DFT results

According to DFT-PBEsol, SrAl₂H₂ (P3̄m1, no. 164) has an average volume per atom of 16.0 A^3/atom. In experiments on it, the volume is 16.75 Å³/atom (diffraction). According to PET-OMAD-S (machine-learned potential), cuprite Cu₂O (at 8 GPa) has an average volume per atom of 11.9 A^3/atom. As measured, Cu2O (Pn-3m) at ambient pressure has a volume of 12.96 Å³/atom (diffraction). At the SOGGA level, rock salt ScN (+4.5% [111] uniaxial strain) shows an average volume per atom of 11.5 A^3/atom. Experimentally, unstrained ScN (Fm-3m) has a volume of 10.94 Å³/atom (diffraction). At the PET-OMat-S (machine-learned potential) level, ordered Si₀.₄₃₇₅Ge₀.₅₆₂₅ (P3m1, no. 156) shows an average volume per atom of 22.2 A^3/atom.